DFT results

1. HfHgB [P-3m1, no. 164]: DFT (r2SCAN) volume 15.6 Å³ per atom
2. TlPb2Cl2F5 [R3m, no. 160]: r²SCAN+rVV10 volume 17.6 Å³ per atom
3. Sc2Pt2Hg [Pmmn, no. 59]: r²SCAN+rVV10 volume 19.3 Å³ per atom
4. ilmenite-type ZnGeO3: hybrid DFT (HSE06) volume 9.9 Å³ per atom
5. tetradymite-type Hf2PTe2 [R-3m, no. 166]: DFT (r2SCAN) volume 25.7 Å³ per atom
6. Cs2AgSbBr6 double perovskite [Fm-3m, no. 225]: r²SCAN+rVV10 volume 34.5 Å³ per atom
7. Sc2Ru [I4/mmm, no. 139]: DFT-PBE volume 20.0 Å³ per atom
8. LaIr3B2 [P6/mmm, no. 191]: DFT (r2SCAN) volume 13.9 Å³ per atom; vs experiment: volume = 13.82 Å³/atom (diffraction)
9. monoclinic ScOF [P21/c]: r²SCAN+rVV10 volume 11.3 Å³ per atom; vs experiment: volume = 11.46 Å³/atom (diffraction)
10. tau-MnAl [P4/mmm]: DFT (r2SCAN) volume 13.9 Å³ per atom
11. CsAs4O6I [P6/mmm, no. 191]: r²SCAN+rVV10 volume 19.5 Å³ per atom
12. RbK3Se4 [C2, no. 5]: r²SCAN+rVV10 volume 34.0 Å³ per atom
13. La2Cu2Ga2Ge4H [P1, no. 1], spin polarization neglected: DFT (r2SCAN) volume 18.1 Å³ per atom
14. Hf3PtGa5 [P-62m, no. 189]: DFT (r2SCAN) volume 17.0 Å³ per atom
15. CuZrTe2 [Pm, no. 6]: r²SCAN+rVV10 volume 25.1 Å³ per atom
16. Pt2B [P63/mmc, no. 194]: r²SCAN+rVV10 volume 12.6 Å³ per atom
17. Ba2Pd2Zn [C2/c, no. 15]: DFT (r2SCAN) volume 26.4 Å³ per atom
18. WB3 [P-3m1, no. 164]: DFT (r2SCAN) volume 8.7 Å³ per atom
19. SnIF [Pnma, no. 62]: DFT (r2SCAN) volume 28.9 Å³ per atom
20. RbLuMo2O8 [P-3m1]: DFT (r2SCAN) volume 19.5 Å³ per atom
21. Cs2Cl [R-3m]: vdW-DF-cx volume 61.9 Å³ per atom
22. Sr2PO3N [C2/m, no. 12]: DFT (r2SCAN) volume 13.8 Å³ per atom
23. TlGeS [P-3m1, no. 164]: r²SCAN+rVV10 volume 27.4 Å³ per atom
24. RaBeSe2 [P21/c, no. 14]: r²SCAN+rVV10 volume 27.0 Å³ per atom
25. LaOBr [P4/nmm, no. 129]: DFT (r2SCAN) volume 21.9 Å³ per atom; vs experiment: volume = 21.31 Å³/atom (diffraction)
26. CsW2As2 [I4/mmm, no. 139]: DFT (r2SCAN) volume 24.5 Å³ per atom
27. LaCoGe [P4/nmm, no. 129]: DFT (r2SCAN) volume 21.2 Å³ per atom; vs experiment: volume = 20.60 Å³/atom (diffraction)
28. InAlO3 [P63/mmc, no. 194]: DFT (r2SCAN) volume 10.9 Å³ per atom
29. Mg2ScSbO6 [R3, no. 146]: DFT (r2SCAN) volume 11.1 Å³ per atom
30. defect chalcopyrite CdGa2Te4: r²SCAN+rVV10 volume 31.9 Å³ per atom; vs experiment: volume = 31.32 Å³/atom (diffraction)
31. NeArAs4O6 [Cm, no. 8]: vdW-DF3-opt2 volume 19.2 Å³ per atom
32. Li2PdH6 [Fm-3m]: DFT (r2SCAN) volume 8.2 Å³ per atom